DFT results

formula; space group; system; method; remark; result; measured
Mg5Ta3N8; R-3m; neutral Mg vacancy (site 2 of 3), 32-atom cell, from the pure elements; r²SCAN+D3(BJ)-ATM; -; formation enthalpy 3.26 eV; -
tetragonal Ca4Au5In (1 1 0) surface; P4/mmm, No. 123; 10.1 Å thick film; MS0; doubtful: it includes the strain energy of another functional's geometry; γ_surf 0.62 J/m²; -
orthorhombic Pt4Pd3 (0 1 0) surface; Immm, No. 71; 7.8 Å thick film; DFT-LDA; -; work function 5.68 eV; -
spinel GeCu2O4; I4_1/amd, No. 141; Mo_{Cu}, 1 out of 8; GAM; doubtful: it includes the strain energy of another functional's geometry; substitution energy -1.70 eV; -
rhombohedral CoPdO3; R-3, No. 148; V_{O}⁰, supercell of 40 atoms; r2SCAN meta-GGA; -; "mean outward displacement of first-shell atoms from the defect site -0.060 angstrom; largest displacement of a host atom 0.183 angstrom"; -
IrSbS; Pca21; (100) surface, 6.0 Å film; HISS; -; VBM depth below vacuum 5.45 eV; -
monoclinic Pt8PdAl2; C2/m, No. 12; -; vdW-DF3-opt2; doubtful: it includes the strain energy of another functional's geometry; formation energy per atom -0.47 eV/atom; -
triclinic GeBiTe3; P-1, No. 2; F_{i}⁰, relative to the pure elements, supercell of 30 atoms; rVV10; -; formation enthalpy -2.65 eV; -
Sc3NiAl3Si2; P-62m; -; PET-OMat-S (machine-learned potential); -; volume per atom 16.7 A^3/atom; -
monoclinic Be2HgZn3S6 (1 0 0) surface; C2, No. 5; 5.6 Å thick film; HSE06 hybrid DFT; -; "mean nearest-neighbour (NN) spacing 2.152 angstrom; extent of the slab's atomic coordinates along the surface normal 4.352 angstrom; shortest interatomic contact 2.040 angstrom"; -
trigonal CaY2Te3; P-3m1, No. 164; V_{Te}⁰ (next to 6 Y), relative to the pure elements, supercell of 24 atoms; DFT (PBEsol); doubtful; formation enthalpy 3.62 eV; -
B2 TiRu; Pm-3m, No. 221; Mo_{Ru}, 1 out of 16; r²SCAN+SOC; -; electronic density of states near the Fermi level (within about 0.4 eV) 0.290 states/eV per atom; -
tetragonal V5Se4; I4/m, No. 87; Lu_{V} (12-fold site), 1 out of 15; PBEsol+DMFT; -; "largest screened d-shell local moment in the paramagnetic phase 0.503 μ_B; maximum short-time (τ = 0) d-shell moment 1.982 μ_B"; -
tetragonal TiMoC; I4_1md, No. 109; -; HSE06 hybrid DFT; -; theoretical E_g 0.00 eV; -
YPdAs; Pnma; (100) surface, 10.4 Å film; PET-OMAD-S (machine-learned potential); -; γ_surf 1.28 J/m²; -
cubic AuInSn; F-43m, No. 216; Hg_{In}, 1 out of 8; HSE06 hybrid DFT; doubtful; electronic density of states near the Fermi level (within about 0.4 eV) 0.281 states/eV per atom; -
HfZrTi2Se8; -; ultrathin sheet; HSE12; -; electron affinity (EA) 5.06 eV; -
rhombohedral YNi4GaAl2 (10-10) surface; R-3m, No. 166; 3.5 Å thick film; r2SCAN meta-GGA; -; work function 3.59 eV; -
Ca2BiAs; P4/mmm; (110) surface, 7.5 Å film; DFT (PBEsol); -; γ_surf 0.53 J/m²; -
LuHCl; -; O_{H} in a sheet, 1 out of 8; r2SCAN meta-GGA; doubtful: the moment doesn't fit the electron count, so bands are partly filled on this k-mesh; "M_tot per cell 0.556 μ_B; maximum atom-resolved spin moment 0.030 μ_B"; -
Ba2MnO3; C2/c; N substituting for O (site 2 of 4), 1 in 12; PBEsol+DMFT; not the ground state; "largest screened d-shell local moment in the paramagnetic phase 4.758 μ_B; maximum short-time (τ = 0) d-shell moment 4.784 μ_B"; -
monoclinic RbNaCuP; P2_1/m, No. 11; Rb_{Na}⁰, supercell of 32 atoms; DD-r²SCANH; -; "theoretical largest energy gap near the Fermi level 1.859 eV; theoretical energy separation between the highest filled and lowest empty states 1.859 eV"; -
Ruddlesden–Popper Sr3Ti2O7; I4/mmm, No. 139; Co_{Ti}, 1 out of 4; DFT (PBEsol); -; "M_tot per cell 1 μ_B; maximum atom-resolved spin moment 0.713 μ_B"; -
Tl4PbTe3; I4/mcm; Sb substituting for Te (10-fold site), 8.33% Sb; optB88-vdW; -; "theoretical largest energy gap near the Fermi level 0.320 eV; theoretical energy separation between the highest filled and lowest empty states 0.000 eV"; undoped Tl4PbTe3 (tetragonal, I4/mcm): band gap = 0.19 eV (single crystal, ellipsometry / UV-vis diffuse reflectance)